Simulation summary

| Compound | Symmetry | System | Theory | Remark | Result | observed |
|---|---|---|---|---|---|---|
| tetragonal SnSi2CGe2 | I-4m2, tetragonal | biaxial ε∥ = -1.6%, (001) plane | GGA-PBEsol | - | calculated energy gap 0.00 eV | - |
| rhombohedral PbSn2Si | R3m, rhombohedral | - | SevenNet-l3i5 (machine-learned potential) | - | ΔEf 0.23 eV per atom | - |
| trigonal MgSiN2 | P3m1, trigonal | - | r²SCAN | - | average volume per atom 10.8 Å3/atom | - |
| cubic BiPbGeTaO6 | F-43m, cubic | - | WC | - | average volume per atom 15.3 Å3/atom | - |
| orthorhombic RuSrO3 | Imma, orthorhombic | biaxial ε∥ = -3%, (001) plane | GGA-PBEsol | - | mean density of states in a window of roughly ±0.2 eV centred on EF 0.538 states/eV per atom; spin polarization P close to the Fermi level -10.82 %; largest on-site spin moment 0.855 μB; energy difference ΔE with respect to the unstrained lattice 20.79 meV/atom; avg. in-plane stress (+ = tension) -9.281 GPa | unstrained RuSrO3 (perovskite, Pnma): ordered moment 1.4 μB (for Ru, neutron diffraction) |
| orthorhombic PbTiBa2O6 | Amm2, orthorhombic | biaxial ε∥ = +1.5%, (001) plane | r²SCAN | - | a-axis lattice constant 8.299 Å; unit-cell parameter b 6.040 Å; cell parameter along the c axis 5.947 Å; theoretical density 6.971 g/cm^3; mean nearest-neighbour (NN) spacing 2.140 Å; distance from titanium to the closest atom in its first coordination shell 1.842 Å | - |
| antiperovskite PtCr3N | - | biaxially strained by +3.6% in the (111) plane, cell otherwise fixed | GGA-PBEsol | doubtful | energy difference ΔE with respect to the unstrained lattice 54.58 meV/atom; avg. in-plane stress (+ = tension) 20.50 GPa | - |
| Sn2Ge2SeSTe2 | Pm | +1.5% biaxial strain in the (001) plane | HSEsol | doubtful: the step to a band edge, which was taken from another method's bands, may not hold here | calculated energy gap 0.63 eV | - |
| trigonal Mo2Se3Te | P3m1, trigonal | under uniaxial strain of -0.5% in the [11-20] direction | LDA | - | energy difference ΔE with respect to the unstrained lattice 0.284 meV/atom; uniaxial stress (tension positive) -0.859 GPa | - |
| orthorhombic CoMgGeO4 | Imma, orthorhombic | biaxially strained by +1% in the (010) plane, cell otherwise fixed | HSE06 | - | calculated direct band gap 3.532 eV; largest on-site spin moment 2.511 μB | - |
| Hf3Ti5Si8 | Pmm2 | - | LDA | - | ΔEf -0.59 eV per atom | - |
| trigonal Al10MoW | P312, trigonal | under uniaxial strain of -1% in the [11-20] direction | EAM (force field) | - | energy difference ΔE with respect to the unstrained lattice 0.371 meV/atom; uniaxial stress (tension positive) -0.750 GPa | - |
| β-GaInO3 | - | - | LDA | doubtful | orientationally averaged effective hole mass (harmonic average) 5.234 mₑ | - |
| trigonal GaIn3Se3S | P3m1, trigonal | biaxial ε∥ = -3%, (0001) plane | PET-MAD-S 1.6+D3(BJ) (machine-learned potential) | - | average volume per atom 26.1 Å3/atom | - |
| tetragonal Sn3PbBa2O9 | P4/mmm, tetragonal | - | GGA-PBE | doubtful | orientationally averaged effective hole mass (harmonic average) 1.511 mₑ | - |
| tetragonal AlGaN2 | P4/mmm, tetragonal | biaxial ε∥ = +1.6%, (001) plane | GGA-PBEsol | - | frequency of the lowest Γ-point optical mode (negative values denote imaginary frequencies) 204.5 cm^-1; mean high-frequency relative permittivity 6.644; direction-averaged n(0) 2.578 | Al0.5Ga0.5N (alloy, P63mc): electronic permittivity 4.4 (film, in the basal plane, infrared ellipsometry) |
| hexagonal MnInO3 | P6_3/mmc, hexagonal | biaxially strained by -2.4% in the (0001) plane, cell otherwise fixed | GGA-PBEsol | not the ground state | mean nearest-neighbour (NN) spacing 1.954 Å; distance from oxygen to the closest atom in its first coordination shell 1.897 Å; longest center-to-vertex distance in the O coordination polyhedron 1.908 Å | - |
| monoclinic NbRuO4 | P2_1/c, monoclinic | - | LAK | doubtful | mean density of states in a window of roughly ±0.4 eV centred on EF 0.364 states/eV per atom; spin polarization P close to the Fermi level -84.84 % | - |
| KBr | Pm-3m | - | GGA-PBEsol | - | total (electronic + ionic) dielectric constant 8.6 | KBr (phase not stated): static permittivity 4.9 (298 K, dc) |
| hexagonal TaWSi2 | P-6m2, hexagonal | - | GGA-PBE | - | frequency of the lowest Γ-point optical mode (negative values denote imaginary frequencies) 127.1 cm^-1 | - |
| Ga4TeSe2S | R3m | +2.4% biaxial strain in the (0001) plane | PBE+D3(BJ) | - | a-axis lattice constant 3.905 Å; cell parameter along the c axis 46.81 Å; theoretical density 4.808 g/cm^3; mean nearest-neighbour (NN) spacing 2.486 Å; distance from gallium to the closest atom in its first coordination shell 2.441 Å; longest center-to-vertex distance in the Ga coordination polyhedron 2.628 Å | - |
| Sc4C3 | R-3m | - | PW91 | doubtful: it includes the strain energy of another functional's geometry | ΔEf -0.40 eV per atom | - |
| tetragonal Ca4CBr4 | I4/mmm, tetragonal | at the lattice parameters of Ca4CCl4 | SCAN | - | calculated direct band gap 0.887 eV | - |
| scheelite-type CrYO4 | - | biaxial ε∥ = -2%, (001) plane | PW91 | - | total magnetic moment per atom 0.17 μB/atom | - |
| SnSiGe2 | R3m | -1% biaxial strain in the (0001) plane | PET-MAD-S 1.6 (machine-learned potential) | - | energy difference ΔE with respect to the unstrained lattice 1.951 meV/atom; avg. in-plane stress (+ = tension) -1.311 GPa | - |
| orthorhombic TaAlO4 | Pbcn, orthorhombic | biaxially strained by +1% in the (001) plane, cell otherwise fixed | LDA | - | electron effective mass m* 0.87 mₑ | - |
| tetragonal Zn4BeS5 | I-4m2, tetragonal | - | GGA-PBE | - | average volume per atom 18.9 Å3/atom | - |
| monoclinic HfSiO4 | C2, monoclinic | - | GGA-PBEsol | doubtful: it includes the strain energy of another functional's geometry | ΔEf -2.94 eV per atom | HfSiO4 (I41/amd): formation enthalpy -2050 kJ/mol (powder, 298 K, drop solution calorimetry) |
| monoclinic PtSnS2Se2 | P2/m, monoclinic | - | r2SCAN+D3(BJ)-ATM | doubtful: it relaxed to a cell whose proportions differ from the given one's by over 8% | ΔEf -0.53 eV per atom | - |
| rhombohedral GeGa2Te4 | R-3m, rhombohedral | - | r2SCAN+rVV10 | - | mean density of states in a window of roughly ±0.2 eV centred on EF 0.409 states/eV per atom | - |
| orthorhombic Cu3Mn | Cmmm, orthorhombic | under uniaxial strain of +1.5% in the [010] direction | GGA-PBE | not the ground state | total magnetic moment per atom 0.91 μB/atom | - |
| CuSb2Au | Cmmm | - | GGA-PBE | - | ΔEf 0.35 eV per atom | - |